Simulation summary

Task: estimate the RPBE result for ordered Al0.5InGa0.5NAs [P2, monoclinic] (remark: doubtful).
Answer: electronic density of states near the Fermi level (within about 0.4 eV) 0.146 states/eV per atom

Q: What does r²SCAN+D4 give for a gold atom occupying a silver lattice site (Au_Ag) in Na3AgIn2 [Fd-3m, cubic] (1-in-4 replacement)?
A: The electronic density of states near the Fermi level (within about 0.4 eV) is 0.330 states/eV per atom.

Q: What does GGA-PBEsol give for the CoPt2Ni(110) surface [Pmmm, orthorhombic] (film thickness 4.3 Å)?
A: The work function Φ is 5.40 eV.

Q: What does GGA-PBEsol give for the (100) surface of PtNi3Al4 [Cmmm] (11.6 Å film)?
A: The electronic density of states near the Fermi level (within about 0.2 eV) is 0.485 states/eV per atom.

Q: What does rev-vdW-DF2 give for a bismuth atom occupying a tungsten lattice site (Bi_W) in ordered W0.5Mo0.5S2 [P-6m2, hexagonal] (1-in-4 replacement) (remark: doubtful: it includes the strain energy of another functional's geometry)?
A: The energy of substitution is 6.26 eV.

Q: What does r²SCAN+D3(BJ) give for an antimony atom occupying a sulfur lattice site (Sb_S) in HfSSe [P-3m1, trigonal] (1-in-8 replacement) (remark: doubtful)?
A: The total spin moment per cell is 0.446 μB and the largest single-site spin moment (m_max) is 0.116 μB.

Q: What does GGA-PBEsol give for a neutral vacancy on the phosphorus sublattice (V_P) in ordered InAs0.75P0.25 [P-43m, cubic] (32 atoms per supercell) (remark: doubtful)?
A: The total spin moment per cell is 0.287 μB and the largest single-site spin moment (m_max) is 0.017 μB.

Task: estimate the GGA-PBEsol result for MnCoPd6 [P4/mmm, tetragonal].
Answer: lattice parameter a 3.819 Å, unit-cell parameter c 7.690 Å, volumetric mass density 11.14 g/cm^3, mean nearest-neighbour (NN) spacing 2.689 Å and average distance d_avg from Mn to the 12 nearest atoms 2.722 Å

Q: What does MS2 give for the ordered Si0.5Ge0.25Sn0.25(11-20) surface [R3m, rhombohedral] (hydrogen-terminated film, 10.3 Å thick)?
A: The IP is 4.79 eV.

Q: What does r²SCAN give for a neutral vacancy on the niobium sublattice (V_Nb) (site 2 of 4) in HfTaNb4N6 [Amm2, orthorhombic] (24 atoms per supercell)?
A: The electronic density of states near the Fermi level (within about 0.4 eV) is 0.266 states/eV per atom.

Q: What does GGA-PBEsol give for a neutral vacancy on the gallium sublattice (V_Ga) in InGa2N3 [I-4m2, tetragonal] (30-atom supercell, +2% in-plane biaxial strain, (001)-oriented in the ordered crystal's frame)?
A: The total spin moment per cell is 3 μB and the largest single-site spin moment (m_max) is 0.446 μB.

Task: estimate the HSE06@PBE result for a sheet of InGaSe2 [P63mc] (3 layers) (remark: doubtful).
Answer: conduction band minimum below the vacuum level 4.61 eV

Q: What does GGA-PBEsol give for an indium atom occupying a tin lattice site (In_Sn) in a sheet of SnO (25% In substitution)?
A: The work function Φ is 4.68 eV.

Q: What does r²SCAN give for As substituting for Ge (next to 3 Ge and 1 Si) in Ge7Si5 [P1] (1 in 21)?
A: The lattice parameter a is 5.572 Å, the cell length b is 6.814 Å, the unit-cell parameter c is 7.879 Å, the mean distance between the dopant and its 4 nearest neighbours is 2.484 Å and the ΔV_atom/V_atom is 0.037 %.

Task: estimate the revPBE result for ordered MgSn0.5Si0.5N2 [I-4, tetragonal] (remark: doubtful: it includes the strain energy of another functional's geometry).
Answer: ΔHf -0.67 eV atom⁻¹

Q: What does HSE give for Al4Se3S [P3m1]?
A: The calculated max. energy gap near EF is 1.938 eV and the calculated energy gap between occupied and unoccupied states is 1.938 eV.

Q: What does r²SCAN give for a tin atom occupying a gallium lattice site (Sn_Ga) (6-fold site) in Ga3Te4 [I4_1/amd, tetragonal] (1-in-12 replacement)?
A: The electronic density of states near the Fermi level (within about 0.4 eV) is 0.298 states/eV per atom.

Task: estimate the GGA-PBEsol result for CoNiCdGe [P4mm, tetragonal] (remark: without LO-TO splitting).
Answer: highest-frequency Γ mode without LO–TO splitting 249 cm^-1

Task: estimate the PBE+D3 result for the (0001) surface of alpha-quartz GeO2 [P3221] (9.5 Å film) (remark: doubtful: it includes the strain energy of another functional's geometry).
Answer: surface energy γ 0.92 J/m²

Task: estimate the r²SCAN+rVV10 result for a bismuth atom occupying a sulfur lattice site (Bi_S) (site 5 of 5) in ordered MoS1.25Se0.75 [P3m1, trigonal] (1-in-15 replacement) (remark: doubtful: the moment doesn't fit the electron count, so bands are partly filled on this k-mesh).
Answer: total spin moment per cell 0.875 μB and largest single-site spin moment (m_max) 0.227 μB

Task: estimate the GGA-PBEsol result for the ordered In0.5Ga0.5N(11-20) surface [P3m1, trigonal] (film thickness 10.1 Å).
Answer: mean nearest-neighbour (NN) spacing 1.959 Å, film thickness t from the outermost nuclear positions 8.770 Å and separation of the closest pair of atoms 1.849 Å

Q: What does PBE+D3(BJ) give for a 2D sheet of ε-InSe (1 ML)?
A: The conduction band minimum below the vacuum level is 4.38 eV.
In the lab, InSe (layered, R3m) shows an electron affinity of 4.45 eV (few layers).

Task: estimate the DFT-LDA result for the CoFe(100) surface [Cmmm, orthorhombic] (film thickness 8.3 Å) (remark: doubtful: it includes the strain energy of another functional's geometry).
Answer: surface energy γ 3.17 J/m²

Task: estimate the GGA-PBE result for YNbO4 [P2_1, monoclinic].
Answer: lattice parameter a 5.248 Å, cell length b 5.224 Å, unit-cell parameter c 5.429 Å, volumetric mass density 5.543 g/cm^3, mean nearest-neighbour (NN) spacing 2.019 Å and conventional unit-cell parameter β 98.35 deg
As measured, YNbO4 (β-fergusonite, C2/c) has a density of 5.57 g/cm³ (calculated from cell).